Q: What does PET-OMat-S (machine-learned potential) give for TiZrO4 [R-3m] (at 10 GPa)?
A: The cell volume per atom is 9.9 Å³/atom.

Task: estimate the DFT (PBE) result for bcc columbium.
Answer: elastic constant C44 15.10 GPa, Poisson's ratio ν_H in the Hill approximation 0.426, speed of sound (longitudinal, polycrystalline) 4.923 km s⁻¹, aggregate shear-wave velocity V_S 1.766 km s⁻¹ and Θ_D (elastic) 227.0 K
In experiments on it, the C44 is 28.7 GPa (single crystal, 300 K), the Poisson's ratio is 0.4 (bcc, 298 K), the longitudinal speed of sound is 5.06 km/s, the transverse speed of sound is 2.076 km/s (298 K, quasi-isotropic) and the Debye temperature is 275 K (bcc, calorimetric, approximate).

Task: estimate the DFT (PBEsol) result for cubic caesium lead fluoride [Pm-3m, No. 221] (+1% uniaxial strain along [001]).
Answer: cell volume per atom 22.3 Å³/atom
When unstrained CsPbF3 (Pm-3m) is measured, the volume is 21.77 Å³/atom (diffraction).

Q: What does SevenNet-l3i5 (machine-learned potential) give for LiBiO₃ (lithium bismuthate) [R-3c, No. 167]?
A: The ΔH_f is -1.18 eV/atom.

Task: estimate the DFT (PBEsol) result for BeTeO₄ [I-4, No. 82].
Answer: electron effective mass 0.67 m0

Q: What does PET-OMAD-S+D3(BJ) (machine-learned potential) give for Sb₂Te₃ (diantimony tritelluride) [R-3m, No. 166] (+0.75% uniaxial strain along [11-20])?
A: The softest optical mode frequency at q = 0 (negative if unstable) is 57.68 cm^-1.

Q: What does r2SCAN meta-GGA give for TmNiAs [F-43m, No. 216]?
A: The DOS near E_F (about ±0.2 eV) is 2.829 states/eV per atom, the mean magnitude of the group velocity on the Fermi surface is 0.419 10⁵ m/s, the near-E_F spin polarization is -95.03 % and the maximum site-projected spin moment is 1.681 μB.

Q: What does DFT-LDA give for PbZnSSe [P3m1, No. 156] (on the lattice of PbCdSSe)?
A: The hole eff. mass (directional harmonic avg.) is 0.600 m0.